At the r²SCAN level, RuGe2 [#64] (under biaxial strain of +1% in the (001) plane) shows a maximum first-shell Ge–neighbour separation r_max of 3.091 angstrom and a perpendicular strain ε⊥ along the (001) normal of -1.363 %. According to WC, ordered Mg0.75Zn0.25Se [#156] has a volume of 25.7 Å^3/atom. At the PET-OMat-S (machine-learned potential) level, LiC12 [P6/mmm] (remark: doubtful: it includes the strain energy of another functional's geometry) shows a ΔEf of -0.14 eV/atom. At the r2SCAN+D3(BJ) level, 3R-tantalum(IV) selenide shows a near-Fermi-level density of states (DOS, window half-width ≈ 0.2 eV) of 0.748 states/eV per atom and a mean Fermi velocity ⟨vF⟩ of 2.778 10⁵ m/s. At the RPBE level, titania (TiO2) [#227] shows a volume of 25.2 Å^3/atom. Measurements on TiO2 (P42/mnm) find a volume of 10.38 Å³/atom (diffraction). At the PBE0 level, pyrochlore Lu2Hf2O7 [Fd-3m] shows a calculated minimum direct band gap of 4.903 eV. At the LDA+SOC level, InLiO [#123] (under biaxial strain of -1.5% in the (001) plane) shows a near-Fermi-level density of states (DOS, window half-width ≈ 0.2 eV) of 0.155 states/eV per atom and a mean Fermi velocity ⟨vF⟩ of 7.547 10⁵ m/s. According to GFN1-xTB (tight binding), AlB3N4 [#25] (at 3 GPa) (remark: doubtful) has an orientationally averaged effective hole mass (harmonic average) of 1.333 m₀. According to PET-OMAD-S (machine-learned potential), Sn3Ge3Si2 [Pmm2] (+2% uniaxial strain along [010]) has a volume of 26.4 Å^3/atom. At the GGA-PBE level, Pb2CGe [P-4m2] (remark: doubtful) shows a mean Fermi velocity ⟨vF⟩ of 4.058 10⁵ m/s. According to PBE+D3(BJ), WMo3SeTe7 [Pm] (-0.5% uniaxial strain along [100]) has a volume of 23.8 Å^3/atom. At the PET-OMAD-S (machine-learned potential) level, In6AlP5As2 [#107] shows a lowest optical-branch frequency at the BZ center (negative for an imaginary mode) of 23.61 cm⁻¹. According to PET-OMat-S (machine-learned potential), ordered Ba0.5Sr0.5TiO3 [#225] has a volume of 12.7 Å^3/atom. According to PET-MAD-S 1.6 (machine-learned potential), Zr3GeO8 [#71] ([010] axis strained uniaxially by -2%) has an E_strained − E_unstrained of 6.303 meV per atom and a longitudinal stress in uniaxial tension (+) or compression (−) of -8.543 GPa. According to GGA-PBEsol, ordered Si0.25Ge0.75 [#115] (under biaxial strain of +3.6% in the (001) plane) (remark: without LO-TO splitting) has a highest-frequency Γ mode without LO–TO splitting of 371 cm⁻¹. According to GGA-PBEsol, ordered In0.5Al0.5N [#8] (+1.6% biaxial strain in (001), no Poisson relaxation) has a calculated energy band gap of 1.02 eV. Experiment gives In0.5Al0.5N (alloy, wurtzite, P63mc) an optical gap of 2.56 eV (film, sputtered on sapphire, degenerate n-type 10^20-10^21 cm-3, Burstein-Moss shifted). According to GGA-PBE, Nb5N6 [#193] (under biaxial strain of -0.5% in the (10-10) plane) has a volume of 11.1 Å^3/atom. As measured, unstrained Nb5N6 (P63/mcm) has a volume of 11.02 Å³/atom (diffraction). At the GGA-PBEsol level, tungsten trisulphide (WS3) [#74] (under biaxial strain of +1% in the (010) plane) shows a volume of 19.1 Å^3/atom. At the GGA-PBEsol level, an isolated sheet of GeSSe (biaxial strain ε∥ = +1.6%) (remark: doubtful) shows an electron affinity (EA) of 5.63 eV. At the LDA+SOC level, germanium(II) sulfide (GeS) [#225] (remark: doubtful: the gap is so narrow that the bands may be crossed or inverted) shows a calculated energy band gap of 0.02 eV. When GeS (orthorhombic) is measured, the band gap is 1.6 eV (indirect). According to WC, CuPt-ordered GaP0.5As0.5 ([11-20] axis strained uniaxially by +1%) has a calculated energy band gap of 0.55 eV. In the lab, unstrained GaP0.5As0.5 (alloy, F-43m) shows a band gap of 2.0 eV (300 K). According to optB88-vdW, Sr2ZnN2 [#139] (under biaxial strain of +2% in the (001) plane) has a volume of 19.7 Å^3/atom. When unstrained Sr2ZnN2 (I4/mmm) is measured, the volume is 19.24 Å³/atom (diffraction). At the GGA-PBE level, CsKTeCl6 [F-43m] (remark: without LO-TO splitting) shows a highest-frequency Γ mode without LO–TO splitting of 275 cm⁻¹. At the r²SCAN level, ordered In0.25Ga0.75N [#186] shows a lattice constant a of 6.547 angstrom, a lattice parameter c of 5.317 angstrom, a theoretical density of 6.395 g/cc, a mean nearest-neighbor separation of 1.975 angstrom, a shortest In nearest-neighbour distance of 2.124 angstrom and a maximum first-shell In–neighbour separation r_max of 2.168 angstrom. According to optB88-vdW, LiCH3O3 [#33] (-1.5% biaxial strain in (001), no Poisson relaxation) has a calculated minimum direct band gap of 5.238 eV. At the GGA-PBE level, BAlAsSb [#160] shows a near-Fermi-level density of states (DOS, window half-width ≈ 0.2 eV) of 0.200 states/eV per atom and a mean Fermi velocity ⟨vF⟩ of 4.030 10⁵ m/s. According to TASK, GeSi5 [#156] has a calculated minimum direct band gap of 1.969 eV. According to GGA-PBEsol, Na3NbO8 [#121] (remark: doubtful) has a lattice parameter c of 7.755 angstrom. At the GFN1-xTB (tight binding) level, GeSi7 [R3m] (-2% biaxial strain in the (0001) plane) shows a calculated energy band gap of 0.29 eV. According to LDA, lithium lead triiodide (LiPbI3) [#221] has an elastic stiffness c44 of 1.82 GPa and a VRH Poisson's ratio of 0.351. According to GGA-PBEsol, Ruddlesden–Popper Li2SrNb2O7 [#139] has a calculated minimum direct band gap of 1.952 eV. According to LDA, ordered W0.5Mo0.5SSe [#187] has a calculated minimum direct band gap of 0.731 eV. Measurements on W0.5Mo0.5SSe (alloy, P63/mmc) find an optical gap of 1.74 eV (nanostructure, UV-Vis absorbance).